compound & space group & case & expt. & theory & result \\
\hline
Co4N & Pm-3m & +2% uniaxial strain along [001], other dimensions held & Co4N (Pm-3m): ordered moment = 1.43 μB (film, for Co, 300 K, XMCD) & DFT (PBEsol) & density of states within about 0.2 eV of the Fermi level 1.357 states/eV per atom; spin polarisation near the Fermi level -79.53 %; largest spin moment on one atom 1.910 μB; magnetocrystalline anisotropy (positive for an easy axis) -0.009 meV/atom; magnetocrystalline anisotropy per volume (positive for an easy axis) -0.136 MJ/m³; orbital moment of the most magnetic element 0.066 μB \\
Au7Co & Fm-3m, no. 225 & same cell size and shape as Ir7Co & - & LDA (VWN) & density of states within about 0.2 eV of the Fermi level 0.789 states/eV per atom; spin polarisation near the Fermi level -59.13 %; largest spin moment on one atom 1.094 μB \\